When rock-salt lithium chloride (#225) is calculated with PBE, the mean atomic volume is 17.1 Å^3/atom. In the lab, it shows a volume of 17.00 Å³/atom (diffraction).

We ran PET-OMAD-S (machine-learned potential) on alpha-hafnium metal and found that its mean atomic volume is 21.7 Å^3/atom. Measurements on it find a volume of 22.38 Å³/atom (diffraction).

We ran PBE on rhombohedral Sb (R-3m) (-1% biaxial strain in the (0001) plane) (remark: doubtful) and found that its density of states within about 0.2 eV of the Fermi energy is 0.075 states/eV per atom.

We ran GFN1-xTB (tight binding) on ordered In0.5Al0.5P0.5As0.5 (#156) ((0001)-plane biaxial strain: -0.75%) and found that its mean atomic volume is 23.5 Å^3/atom.

When BeCu (R-3m) is calculated with LAK, the density of states within about 0.4 eV of the Fermi energy is 0.236 states/eV per atom.

When B2 ZrRu (Pm-3m) is calculated with PET-MAD-S 1.6 (machine-learned potential), the modulus of rigidity (Hill average) is 61.87 GPa, the polycrystalline Young's modulus (Hill) is 161.9 GPa, the c11 is 292.9 GPa, the c12 is 64.45 GPa, the c44 is 39.99 GPa and the Poisson's ratio (Voigt–Reuss–Hill average) is 0.308.

When AlGa2P3 (#119) is calculated with PBEsol, the Debye temperature ΘD from the average sound velocity is 458.0 K.

We ran PBEsol on BAlPSb (#156) and found that its direction-averaged hole mass mh (harmonic mean) is 0.275 m_e, its modulus of rigidity (Hill average) is 58.02 GPa, its polycrystalline Young's modulus (Hill) is 143.6 GPa, its c11 is 180.9 GPa and its c12 is 49.57 GPa.

When graphite (carbon) (#194) ((0001)-plane biaxial strain: +1%) is calculated with rev-vdW-DF2, the mean atomic volume is 8.9 Å^3/atom. Measurements on unstrained C (P63/mmc) find a volume of 8.82 Å³/atom (diffraction).

When half-Heusler lithium zinc nitride (15 GPa) is calculated with GW (G0W0 from PBEsol), the computed energy band gap is 2.17 eV. In the lab, LiZnN (F-43m) at ambient pressure shows a band gap of 1.98 eV (photoacoustic spectroscopy).

We ran PBEsol on TiHf2CN2 (#156) and found that its crystallographic density Dx is 11.18 g cm⁻³, its average distance from each atom to its closest neighbor is 2.201 Å, its unit-cell edge length a is 3.158 Å, its c-axis lattice parameter is 7.649 Å and its average of the 6 shortest interatomic distances from the Ti site is 2.192 Å.

When Mg2CaSbAs (#156) (superlattice, 1/1 stacking) is calculated with LDA, the mean atomic volume is 24.8 Å^3/atom.

When tetragonal lanthanum carbide is calculated with r2SCAN+rVV10, the density of states within about 0.2 eV of the Fermi energy is 0.318 states/eV per atom and the mean Fermi velocity ⟨vF⟩ is 7.631 10⁵ m/s.

When ordered K0.5Na1.5O (#224) is calculated with SCAN (remark: doubtful), the direction-averaged hole mass mh (harmonic mean) is 4.986 m_e.

When AlIrRhTi (#99) is calculated with PBEsol (remark: doubtful: the cell is unstable against strain in DFT), the c11 is 152.8 GPa, the c12 is 310.5 GPa, the c13 is 177.1 GPa, the c33 is 363.9 GPa and the c44 is 96.02 GPa.

When KO3Br (#160) is calculated with SevenNet-0 (machine-learned potential), the mean atomic volume is 18.5 Å^3/atom. As measured, it has a volume of 16.95 Å³/atom (diffraction).